AlBa₂Ge₄Ni₃ (No. 21) | PBEsol | ΔHf: -0.47 eV/atom
CaGeInRh₃ (No. 187) | HSE06 (remark: without LO-TO splitting) | ω_max(Γ): 270 1/cm
AgHgSr₂ (No. 38) | PBEsol | ΔHf: -0.42 eV/atom
InGaAl4As6 (P3m1) | PET-MAD-S 1.6 (machine-learned potential) | ΔHf: -0.52 eV/atom
MgPb₃Se₂Te₂ (No. 160) | SevenNet-0 (machine-learned potential) (remark: without LO-TO splitting) | ω_max(Γ): 200 1/cm
AlB3N4 (Pm), -0.5% uniaxial strain along [001] | LDA | theoretical minimum vertical band gap: 3.496 eV
C₅Ta₂Ti₂W (No. 156) | PBEsol | electronic DOS in a window of about ±0.2 eV centered on the Fermi energy: 0.582 states/eV per atom
Al₂Fe₇ (No. 164), under an applied pressure of 6 GPa | PBEsol | lowest optical phonon frequency at Γ (imaginary shown as negative): 146.9 1/cm
Ti2ZrS4Se2 (P3m1), +1% biaxial strain in the (0001) plane | r²SCAN+D3(BJ) | strain perpendicular to the (0001) plane: -0.493 %
C₂GaSiTi₄ (No. 187) | PET-OMat-S (machine-learned potential) (remark: without LO-TO splitting) | ω_max(Γ): 631 1/cm
CaCdK₂Sb₂ (No. 115) | HSE06 | lowest optical phonon frequency at Γ (imaginary shown as negative): 72.39 1/cm
RbHS (Cmcm), +2% biaxial strain in the (001) plane, other dimensions held | RS-DDH | theoretical minimum vertical band gap: 5.669 eV
AgAu5In (Cm) | optB86b-vdW (remark: doubtful: it includes the strain energy of another functional's geometry) | ΔHf: -0.09 eV/atom
Sr3AsSb (Pmmn) | HSE06 | volume per atom: 35.7 Å^3/atom
dilithium peroxide (LiO) (No. 136), [100] axis strained uniaxially by +1.6% | rSCAN | theoretical VBM–CBM gap: 3.99 eV; vs measured: unstrained LiO (P63/mmc): optical gap = 3.0 eV (powder, 295 K, UV/Vis diffuse reflectance)
AlAu₃GaSb₅ (No. 160) | MS0 (remark: doubtful: it includes the strain energy of another functional's geometry) | ΔHf: -0.04 eV/atom